rutile germanium dioxide(1 1 0) surface, 15.7-Å-thick slab by HSE06@PBE -> computed band gap 3.15 eV [measured: bulk GeO2 (rutile, P42/mnm): optical gap = 5.35 eV (direct-allowed transition)]
beta-potassium bismuth sulfide(11-20) surface, 12.3-Å-thick slab by PBE0@PBE -> computed band gap 3.24 eV [measured: bulk KBiS2 (R-3m): band gap = 1.55 eV (powder, diffuse reflectance)]
lithium chloride, thin (10-10)-oriented layer, film thickness ~14 Å by HSE06@PBE -> computed band gap 7.06 eV
Ba2 O1 S5 Ti2 (space group I4/mmm) by TPSS -> computed band gap 0.00 eV